Simulation summary

Task: estimate the DFT-r2SCAN result for monoclinic In3YO6 (Pm).
Answer: atomic volume 13 A^3/atom

Task: estimate the HSE06@PBE result for a (110) slab of cubic InNaCs2Cl6 (Fm-3m) (7.4 Å thick layer).
Answer: ionization energy 7.9 eV

Task: estimate the PET-MAD-S 1.6 (machine-learned potential) result for TaW3Mo2 (Cm).
Answer: E_f -0.1 eV/atom

Task: estimate the DFT-HSE06 result for 2H-PbI2.
Answer: computed E_gap 2.9 eV
As measured, it has a band gap of 2.32 eV (298 K, direct).

Task: estimate the DFT-PBE result for a neutral vacancy on the lanthanum sublattice (V(La)) in rock-salt LaSb (Fm-3m) (32-atom supercell).
Answer: density of states N(E) averaged over approximately EF ± 0.4 eV 0.383 states/eV per atom

Task: estimate the DFT-PBE result for a (101) slab of tetragonal NiRuSi4 (P4/mmm) (12.7 Å thick layer).
Answer: density of states N(E) averaged over approximately EF ± 0.2 eV 0.322 states/eV per atom

Q: What does DFT-PBEsol give for a (11-20) slab of trigonal Ge3SSeTe (P3m1) (9.9 Å thick layer)?
A: The ⟨dNN⟩ is 2.522 angstrom, the slab thickness between the outermost nuclei is 8.242 angstrom and the shortest nearest-neighbor distance is 2.296 angstrom.

Task: estimate the DFT (LDA) result for a two-dimensional (2D) nanosheet of In2TlI3.
Answer: ionization energy 4.9 eV

Q: What does DFT-PBE give for the (100) surface of In5As3Sb2 (Imm2) (6.8 Å film)?
A: The computed E_gap is 0.5 eV.
Experimentally, InAs0.6Sb0.4 (random alloy without CuPt ordering, F-43m) has a band gap of 0.12 eV (film, 13 K, photoluminescence).

Q: What does DFT-PBE give for Ge7Si5 (P1)?
A: The cell parameter a is 3.987 angstrom, the b is 6.900 angstrom and the unit-cell parameter c is 10.54 angstrom.

Task: estimate the DFT-PBE result for hexagonal Pt2Si3 (P6_3/mmc).
Answer: density of states N(E) averaged over approximately EF ± 0.2 eV 0.309 states/eV per atom

Task: estimate the DFT (LDA) result for trigonal ordered K2.5Na0.5Sb (P3m1).
Answer: effective mass of electrons 0.11 mₑ